1. Pt (Fm-3m): AM05 bulk modulus K 293 GPa; vs lab value: bulk modulus 279 GPa
2. TiSi₂C₃ (No. 119): PBEsol (remark: doubtful) orientationally averaged electronic relative permittivity εr,∞ 10.99, long-wavelength index of refraction (isotropic average) 3.316
3. cubic BaF₂: PBEsol volume per atom 19.2 Å³/atom; vs lab value: volume 19.86 Å³/atom (diffraction)
4. Ba2MgWSe6 (Fm-3m): PBEsol isotropic aggregate VP 3.579 km s⁻¹, polycrystalline shear wave velocity 1.612 km s⁻¹, Debye temperature ΘD from the average sound velocity 183.0 K
5. MoPt₂ (No. 71): PBEsol bulk modulus K 308 GPa
6. fcc Ir (No. 225), +3% biaxial strain in the (001) plane, other dimensions held: PET-MAD-S 1.6 (machine-learned potential) strain-induced change in total energy 49.38 meV atom⁻¹, average of the two in-plane principal stresses (tension taken as positive) 17.68 GPa
7. Pd (Fm-3m), at 4 GPa: GFN1-xTB (tight binding) volume per atom 15.4 Å³/atom; vs lab value: Pd (Fm-3m) at ambient pressure: volume 14.75 Å³/atom (diffraction)
8. gray tin (Sn), +1% biaxial strain in the (001) plane: r²SCAN volume per atom 35.8 Å³/atom; vs lab value: unstrained Sn (Fd-3m): volume 34.19 Å³/atom (diffraction)
9. YPt2 (Fd-3m), on the lattice of YIr2: PBE density of electronic states g(E) within roughly 0.2 eV on either side of the Fermi level 0.521 states/eV per atom
10. CdO (No. 225), +0.8% uniaxial strain along [111]: r²SCAN cell parameter a 4.710 Å, ρ 8.163 g cm⁻³, mean nearest-neighbour distance 2.355 Å, minimum first-shell coordination distance d_min of Cd 2.355 Å, distance from cadmium to the furthest atom in its first coordination sphere 2.355 Å, mean strain normal to the load axis -0.271 %; vs lab value: unstrained CdO (Fm-3m): a = 4.7 Å; unstrained CdO (cubic, Fm-3m): density 8150 kg/m³ (298 K)
11. W3Mo (P4/mmm): EAM (force field) bulk modulus K 294 GPa
12. 211 MAX phase Nb₂AlC: PBEsol resistivity ρ at 300 K 16.2 micro-ohm cm; vs lab value: resistivity 29 μΩ cm (300 K)
13. zincblende InP (No. 216), +1.2% uniaxial strain along [110]: TPSS volume per atom 26.4 Å³/atom; vs lab value: unstrained InP (F-43m): volume 25.27 Å³/atom (diffraction)
14. In₂AlN₃ (No. 164), +4.5% shear strain between [0001] and [11-20]: HSE06@PBE calculated Eg^dir 2.255 eV
15. γ''-NbNi₃ (No. 139): PBEsol elastic stiffness constant C13 178.5 GPa, elastic stiffness constant C33 338.1 GPa, elastic stiffness constant C44 126.5 GPa, Poisson's ratio (Hill) 0.314, isotropic aggregate VP 6.236 km s⁻¹, polycrystalline shear wave velocity 3.245 km s⁻¹
16. cristobalite-type BPO₄ (No. 82), +0.5% biaxial strain in the (110) plane: PBEsol bulk modulus K 56 GPa; vs lab value: BPO4 (I-4): bulk modulus 56 GPa (powder, high-pressure X-ray diffraction)
17. ScCu2Al (Fm-3m): LDA density of electronic states g(E) within roughly 0.2 eV on either side of the Fermi level 0.380 states/eV per atom, Fermi velocity averaged over the Fermi surface 5.674 10⁵ m/s, shear modulus (VRH average) 57.71 GPa, Young's modulus (Voigt–Reuss–Hill average) 150.7 GPa, elastic stiffness constant C11 177.8 GPa, elastic stiffness constant C12 105.0 GPa
18. L11 PtCu (R-3m), +4.5% uniaxial strain along [0001]: PBEsol ρλ along the c-axis 11.35 10⁻¹⁶ Ω m², strain-induced change in total energy 21.74 meV atom⁻¹, σ_uniaxial (tensile > 0) 11.09 GPa
19. InGaAlN₃ (No. 156): PBE volume per atom 12.9 Å³/atom
20. half-Heusler LiZnAs, -1% biaxial strain in the (001) plane: LDA calculated electronic band gap 0.80 eV; vs lab value: unstrained LiZnAs (F-43m): band gap 1.51 eV
21. In2NSb (R3m): PBEsol volume per atom 23.5 Å³/atom
22. tetragonal LaC₂ (No. 139), +2.4% biaxial strain in the (001) plane: PET-OMat-S (machine-learned potential) volume per atom 17.9 Å³/atom; vs lab value: unstrained LaC2 (I4/mmm): volume 16.95 Å³/atom (diffraction)
23. ordered Ga₀.₅Al₀.₅N (No. 166): PBEsol calculated Eg^dir 2.828 eV
24. W₄Al₂CN (No. 164): PET-MAD-S 1.6 (machine-learned potential) volume per atom 12.8 Å³/atom
25. Pb2CdS3 (P-3m1): LDA bulk modulus K 74 GPa
26. ZrTaGe₂ (No. 166): PBEsol lowest q = 0 optical phonon frequency ν_opt (minus sign if imaginary) 128.8 cm⁻¹, basal-plane ρe-ph at 300 K 46.00 micro-ohm cm, c-axis electron-phonon resistivity at 300 K 45.85 micro-ohm cm, e-ph coupling constant 0.676, mean free path of electrons at 300 K 3.454 nm
27. NbC (Pm-3m): MS2 density of electronic states g(E) within roughly 0.2 eV on either side of the Fermi level 0.976 states/eV per atom
28. L12 ScAl₃, at 10 GPa: LDA (remark: without LO-TO splitting) highest Γ-point phonon frequency 394 cm⁻¹
29. AgAuSn₂ (No. 164): r²SCAN elastic stiffness constant C13 47.41 GPa, elastic stiffness constant C33 123.7 GPa, elastic stiffness constant C44 25.72 GPa, direction-averaged ωp 7.129 eV, intraband plasma frequency ωp (E ∥ ab) 7.609 eV, Drude plasma frequency for light polarized along c 6.055 eV
30. Hf₂VB₆ (No. 166): LDA isotropic aggregate VP 7.892 km s⁻¹, polycrystalline shear wave velocity 5.013 km s⁻¹, Debye temperature ΘD from the average sound velocity 790.4 K
31. vacancy-ordered double perovskite Cs₂TeCl₆: PBE calculated electronic band gap 2.61 eV; vs lab value: optical gap 3.15 eV (powder, 300 K, UV-vis absorption)
32. zinc-blende AlP (F-43m), -0.5% biaxial strain in the (001) plane: PBEsol CBM effective mass 0.32 m_e